1. SrNaN [I4mm]: WC V/N 17.3 Å³ per atom
2. dilithium peroxide (LiO) [C2/m]: DFT-LDA V/N 8.3 Å³ per atom; vs experiment: LiO (P63/mmc): volume = 8.47 Å³/atom (diffraction)
3. Cs3K2AgSb2 [R-3m], -1.5% (0001) biaxial strain: TPSSh V/N 41.7 Å³ per atom
4. CoPt8 [I4/mmm]: SevenNet-0 (machine-learned potential) V/N 15.3 Å³ per atom